At the r²SCAN+U level, LiGaCrVO₇ in No. 1 shows a V/N of 11.5 Å³ per atom.
At the r²SCAN+U level, MgCrP₂O₇ in No. 5 shows a V/N of 11.0 Å³ per atom.
At the DFT-r2SCAN level, Au2CuSn in P63/mmc shows a V/N of 18.5 Å³ per atom.
At the DFT-r2SCAN level, W₂ReB₃ in No. 63 shows a V/N of 10.2 Å³ per atom.
According to DFT-r2SCAN, BaIn₂P₂ in No. 194 has a V/N of 28.1 Å³ per atom. When BaIn2P2 (P21/m) is measured, the volume is 26.92 Å³/atom (90 K, diffraction).
According to r²SCAN+rVV10, 3R-YCuO₂ has a V/N of 15.2 Å³ per atom.
At the DFT-r2SCAN level, LuNi₃Ga₂ in No. 191 shows a V/N of 14.2 Å³ per atom.
According to DFT-HSE06, Fe₂O(PO₄) in No. 15 has a V/N of 11.2 Å³ per atom. In the lab, it shows a volume of 11.10 Å³/atom (diffraction).
According to DFT-PBE, lithium hexafluoroarsenate in No. 148 has a V/N of 13.1 Å³ per atom.
At the r²SCAN+rVV10 level, BaCdSbF in No. 129 shows a V/N of 25.5 Å³ per atom. Experimentally, it has a volume of 25.53 Å³/atom (200 K, diffraction).
At the r²SCAN+U+rVV10 level, TiV2I6 in P-3m1 shows a V/N of 33.1 Å³ per atom.
At the DFT-r2SCAN level, Mg₂CdP₂ in No. 164 shows a V/N of 20.0 Å³ per atom.
At the HSEsol level, NaAgS in No. 62 shows a V/N of 18.6 Å³ per atom.
According to r²SCAN+U, BaFe₂Si₂O₈ in No. 150 has a V/N of 15.6 Å³ per atom.
At the DFT-PBE level, HfMnSi in No. 189 shows a V/N of 14.7 Å³ per atom.
According to DFT-r2SCAN, GdMgCu₂ in No. 225 has a V/N of 18.4 Å³ per atom.